Simulation summary

Cu3SnO4 (Pmm2, no. 25)
functional: HSE06 hybrid DFT
maximum spin magnetic moment on a single atom: 0.671 μB

BaCaRuInO6 (F-43m)
functional: DFT (PBEsol)
remark: not the ground state
maximum spin magnetic moment on a single atom: 1.625 μB

MnRb2Cl6 (Fm-3m, no. 225), spin arrangement: tetrahedral
functional: HSE06 hybrid DFT
maximum spin magnetic moment on a single atom: 3.260 μB

SnCr2Ag2S6 (C2/m, no. 12), C2/m chemical order, 67% hetero-pairs
functional: r2SCAN meta-GGA
maximum spin magnetic moment on a single atom: 3.018 μB

H6VO3F3 (R3m, no. 160), pressurized to 6 GPa
functional: DFT (PBEsol)
maximum spin magnetic moment on a single atom: 1.838 μB

BiMn2Na3O6 (C2/m, no. 12), pressurized to 10 GPa
functional: DFT (PBEsol)
maximum spin magnetic moment on a single atom: 3.414 μB

TiCoNiAl (F-43m)
functional: DFT (PBEsol)
remark: doubtful
maximum spin magnetic moment on a single atom: 0.489 μB

Ba2RuFeO6 (Fm-3m), +1.5% uniaxial strain along [111]
functional: HSE06 hybrid DFT
maximum spin magnetic moment on a single atom: 4.172 μB

Ga2MoNaF6 (Fm-3m, no. 225)
functional: mBJ
maximum spin magnetic moment on a single atom: 2.606 μB

WMnSrO6 (P312, no. 149)
functional: DFT (PBEsol)
maximum spin magnetic moment on a single atom: 2.704 μB
magnetocrystalline anisotropy energy (MAE, easy axis positive): 0.013 meV/atom
K_MCA (> 0 for an easy axis): 0.151 MJ/m³
orbital moment m_orb of the most strongly magnetic element: -0.023 μB

MnCaBaO4 (I4mm, no. 107), at the lattice parameters of BaSrMnO4
functional: vdW-DF
maximum spin magnetic moment on a single atom: 2.494 μB

iron antimonate (I41md, no. 109), AFM, alternating (001) planes
functional: r2SCAN meta-GGA
maximum spin magnetic moment on a single atom: 4.086 μB
ΔE relative to the FM-initialized calculation: -549.1 meV per Fe atom

NbCr3Ag2S8 (R-3m, no. 166), ferromagnetic alignment
functional: DFT (PBEsol)
maximum spin magnetic moment on a single atom: 2.750 μB
electronic DOS in a window of about ±0.4 eV centered on the Fermi energy: 0.376 states/eV per atom
electron spin polarization in an energy window around E_F: 36.86 %

MnHgNa2Cl6 (R3, no. 146), ferromagnetically ordered
functional: HSE06 hybrid DFT
maximum spin magnetic moment on a single atom: 4.569 μB

Zn2MnPN4 (Amm2)
functional: WC
maximum spin magnetic moment on a single atom: 3.573 μB

CrB-type manganese monoboride
functional: DFT-LDA
remark: doubtful: the pseudopotential, basis or grid may have caused an error
maximum spin magnetic moment on a single atom: 1.877 μB

NaSr2Fe2N3 (Cc)
functional: r2SCAN meta-GGA
maximum spin magnetic moment on a single atom: 2.727 μB

CrBiCl6 (C2, no. 5), UUD spin structure
functional: LDA+U
maximum spin magnetic moment on a single atom: 2.890 μB
energy relative to the ferromagnetically initialized state: -0.013 meV per Cr atom

NiWO4 (P2/c)
functional: mBEEF
maximum spin magnetic moment on a single atom: 1.682 μB
experiment: ordered moment = 2.25 μB (for Ni, by neutron diffraction, on a single crystal)

vanadium dioxide (C2/m, no. 12), at the lattice parameters of MnO2
functional: HISS
maximum spin magnetic moment on a single atom: 0.867 μB

MnNa2F6 (P-31m, no. 162), AFM, alternating (11-20) planes
functional: r2SCAN meta-GGA
maximum spin magnetic moment on a single atom: 2.575 μB
total energy relative to the ferromagnetically initialized calculation: -0.12 meV per Mn atom

CoGeF4 (C2/c, no. 15), pressurized to 3 GPa
functional: HISS
maximum spin magnetic moment on a single atom: 2.728 μB

AlCo2Mo (Fm-3m, no. 225), up-down-up-down spin configuration
functional: MS0
maximum spin magnetic moment on a single atom: 1.404 μB
energy relative to the state initialized with parallel spins: 96.97 meV per Co atom

Mn3S2Se (P63mc, no. 186)
functional: r2SCAN+SOC
maximum spin magnetic moment on a single atom: 4.492 μB
maximum absolute site-resolved orbital moment m_orb: 0.005 μB

V2In3O9 (P21)
functional: r2SCAN meta-GGA
maximum spin magnetic moment on a single atom: 0.990 μB

CoCa3O6 (Fm-3m, no. 225)
functional: r2SCAN meta-GGA
maximum spin magnetic moment on a single atom: 1.521 μB

GaFeLa3S7 (P63, no. 173), ferromagnetically ordered
functional: DFT (PBEsol)
remark: doubtful: the run may have ended in a false, metastable or unconverged electronic or spin state
maximum spin magnetic moment on a single atom: 0.000 μB

CrSn2Te2F2 (P-4m2, no. 115), biaxially strained by +4.5% in the (001) plane, cell otherwise fixed
functional: HSE06 hybrid DFT
remark: not the ground state
maximum spin magnetic moment on a single atom: 3.896 μB

Pt2Sn2VS10 (P-3m1, no. 164)
functional: PBE0
maximum spin magnetic moment on a single atom: 1.276 μB

Cs2MnF5 (P4/mmm), +1.5% biaxial strain in the (001) plane, other dimensions held
functional: B1WC
remark: not the ground state
maximum spin magnetic moment on a single atom: 3.726 μB

CoInI3 (C2/m, no. 12), at the lattice parameters of InMnI3
functional: HSE06 hybrid DFT
maximum spin magnetic moment on a single atom: 2.580 μB

MnS2 (P63mc), -2.4% biaxial strain in the (0001) plane
functional: r2SCAN+rVV10
maximum spin magnetic moment on a single atom: 3.078 μB
average in-plane stress (tensile positive): -4.147 GPa
experiment: unstrained MnS2 (Pa-3): ordered moment = 5 μB (for Mn, 4.2 K)